DFT results

[r²SCAN+rVV10] Cr1 Hf1 Na1 Te4 (space group #8), spins ferromagnetic: net spin moment = 0.43 μB per atom
[SOGGA11] Au3 Co3 Mn2 (space group #47), on the lattice of Mn2Pd3Au3: net spin moment = 1.63 μB per atom
[OFR2] Pt1 S2 Se2 V1 (space group #6), on the lattice of TaPtS2Se2: net spin moment = 0.17 μB per atom
[DFT (PBEsol)] Co2 Fe6 Ni1 Pt3 (space group #38), +0.75% biaxial strain in the (100) plane: net spin moment = 1.74 μB per atom
[r2SCAN meta-GGA] Cr1 Zn12 (space group #204) (remark: not the ground state): net spin moment = 0.27 μB per atom
[MS-PBEl] K2IrCl2Br4 (space group I4/mmm): net spin moment = 0.11 μB per atom
[DFT (PBEsol)] MoCo3 (space group Pmmn): net spin moment = 0.30 μB per atom
[BEEF-vdW] Mn4CuC2As (space group P-6m2): net spin moment = 1.05 μB per atom
[DFT (PBEsol)] Fe5 Sc4 Zr1 (space group #123), at 4 GPa: net spin moment = 0.21 μB per atom
[MN15-L] cuprous ferrite (space group #194), spins parallel: net spin moment = 1.25 μB per atom [observed: CuFeO2 (delafossite, rhombohedral, R-3m): saturation moment per atom 1.25 μB (powder, in a saturating field, 8 K, pulsed-field magnetization)]
[DFT (PBEsol)] Fe8 Mn1 Ni1 Pd2 (space group #25) (remark: doubtful): net spin moment = 1.32 μB per atom
[DFT (PBEsol)] oxyvanite (trivanadium pentoxide), at 7.5 GPa: net spin moment = 0.57 μB per atom
[r2SCAN meta-GGA] Co2PtPd (space group P4/mmm), spins alternating (100) planes: net spin moment = 0.00 μB per atom
[LAK] Cr1 K1 O6 Te1 (space group #149), at 5 GPa: net spin moment = 0.11 μB per atom
[r²SCAN+rVV10] Mo2 S5 Te3 Zr2 (space group #156), on the lattice of Mo2W2S5Te3: net spin moment = 0.07 μB per atom
[r2SCAN meta-GGA] TaOsAgO6 (space group P312): net spin moment = 0.22 μB per atom
[r2SCAN meta-GGA] TaNb5Co4Ni2 (space group Imm2): net spin moment = 0.35 μB per atom
[r2SCAN meta-GGA] cubic SrVO3 (space group #221): net spin moment = 0.20 μB per atom
[r2SCAN meta-GGA] Ag3 Co3 Ni1 Ru1 (space group #1), P1 order with 53% unlike pairs: net spin moment = 1.04 μB per atom
[DFT (PBEsol)] CuAl2-type iron digermanide, -1.5% uniaxial strain along [001]: net spin moment = 0.36 μB per atom
[DFT-LDA] Cu1 Np1 O1 Sb1 (space group #129): net spin moment = 0.81 μB per atom
[DFT (PBEsol)] Gd4PtHg2Ga (space group Pmmm), -0.75% uniaxial strain along [010]: net spin moment = 3.56 μB per atom
[r²SCAN+SOC] Cr1 Hf2 Ir1 (space group #123): net spin moment = 0.26 μB per atom
[AM05] Cr1 Pt3 (space group #194), spins up-down-up-down: net spin moment = 0.00 μB per atom [observed: Cr0.25Pt0.75 (Pm-3m): saturation moment per atom 0.63 μB (spontaneous magnetization)]